Calculated properties

With SevenNet-l3i5 (machine-learned potential), we obtain for RuIrGeSi in P4mm (+1% biaxial strain in the (001) plane) a volume per atom of 14.0 Å³ per atom. With optB88-vdW, we obtain for the ruthenium palladium iridium silicide RuPdIr2Si8 in P2/m (under 2.5 GPa) a volume per atom of 15.6 Å³ per atom. With MACE-MPA-0 (machine-learned potential), we obtain for GePdPt3Si3 in Pm a volume per atom of 15.5 Å³ per atom. With spline MEAM (force field), we obtain for Ta (tantalum) in Fm-3m a volume per atom of 19.4 Å³ per atom. In experiments on Ta (P-421m), the volume is 18.41 Å³/atom (diffraction). Calculations on CS2Zr2 in I4/mmm with PBE+D3(BJ) yield a volume per atom of 19.7 Å³ per atom. Calculations on ordered WS1.75Se0.25 in Pm (uniaxial strain ε = -1% along [010]) with PET-MAD-S 1.6+D3(BJ) (machine-learned potential) yield a volume per atom of 18.2 Å³ per atom. With PBE+D3(BJ), we obtain for ordered MoSe0.5Te1.5 in P3m1 a volume per atom of 23.0 Å³ per atom. Calculations on ordered Al0.75In0.25P in P-43m with PBEsol yield a volume per atom of 21.6 Å³ per atom. Calculations on rock-salt nickel oxide with LDA (remark: doubtful) yield a volume per atom of 8.3 Å³ per atom. Experimentally, NiO (Fm-3m) has a volume of 9.11 Å³/atom (diffraction). Calculations on Ni6AuHg intermetallic in P-6m2 (+1.5% (11-20) biaxial strain) with PBEsol yield a volume per atom of 12.5 Å³ per atom. With SevenNet-0 (machine-learned potential), we obtain for Ru2RhPt in P3m1 (-3.6% uniaxial strain along [1-100]) a volume per atom of 14.5 Å³ per atom. Calculations on zinc-blende GaAs in F-43m (+0.75% biaxial strain in the (001) plane) with GFN1-xTB (tight binding) yield a volume per atom of 24.3 Å³ per atom. Experimentally, unstrained GaAs (F-43m) has a volume of 22.59 Å³/atom (diffraction). Calculations on PdGeO2 in R-3m (-1.2% biaxial strain in the (0001) plane) with PBEsol yield a volume per atom of 11.9 Å³ per atom. With r2SCAN+D3(BJ), we obtain for As2B3GaN2 in Imm2 a volume per atom of 15.5 Å³ per atom. With LDA, we obtain for CoNiGeSi in P4mm (-3% biaxial strain in the (100) plane) a volume per atom of 11.4 Å³ per atom. Calculations on the aluminum gallium nitride Al5GaN6 in P31m (uniaxial strain ε = -3% along [0001]) with PBEsol yield a volume per atom of 10.4 Å³ per atom. Calculations on the titanium molybdenum silicide TiMoSi2 in Pmc21 (+2.25% (100) biaxial strain) with PET-MAD-S 1.6 (machine-learned potential) yield a volume per atom of 14.4 Å³ per atom. Calculations on ordered Hg0.5Zn0.5S0.5Te0.5 in R3m with PBE yield a volume per atom of 28.0 Å³ per atom. With EAM (force field), we obtain for NiFe in Fmmm a volume per atom of 11.3 Å³ per atom. When NiFe (P4/mmm) is measured, the volume is 11.49 Å³/atom (diffraction). With PBEsol, we obtain for Cu3Co intermetallic in P4/mmm a volume per atom of 11.2 Å³ per atom. With PBEsol, we obtain for ScTaO4 (scandium tantalate) in C2/c a volume per atom of 10.9 Å³ per atom. With r2SCAN, we obtain for In3NPAs in P3m1 a volume per atom of 23.0 Å³ per atom. With PBE, we obtain for CoAg in Pm-3m a volume per atom of 14.5 Å³ per atom. With MACE-MPA-0+D3(BJ) (machine-learned potential), we obtain for the cerium tin oxide Ce2SnO6 in P-3m1 a volume per atom of 12.6 Å³ per atom. Calculations on SiC (silicon carbide) in P63/mmc (under 10 GPa) with PBE yield a volume per atom of 8.2 Å³ per atom. Experiment gives SiC (R3m) at ambient pressure a volume of 10.33 Å³/atom (diffraction). Calculations on GeSi15 in Amm2 with Tersoff (force field) yield a volume per atom of 20.2 Å³ per atom. With PBE, we obtain for Ti3Ni12Ga intermetallic in P-6m2 a volume per atom of 11.6 Å³ per atom. With MACE-MPA-0 (machine-learned potential), we obtain for ordered In0.125Al0.875N in P4/mmm a volume per atom of 9.1 Å³ per atom. With PBE+D3(BJ), we obtain for cubic indium nitride a volume per atom of 15.8 Å³ per atom. When InN (P63mc) is measured, the volume is 15.39 Å³/atom (diffraction). With PBEsol, we obtain for ordered Hf0.5Ti0.5N in C2/m (R-3m-type ordering) a volume per atom of 10.4 Å³ per atom. Calculations on the indium thallium aluminum antimonide In2TlAlSb4 in P-4m2 with MACE-MPA-0 (machine-learned potential) yield a volume per atom of 34.9 Å³ per atom. With PBE+D3(BJ), we obtain for the lanthanum yttrium telluride LaYTe6 in Amm2 a volume per atom of 29.9 Å³ per atom.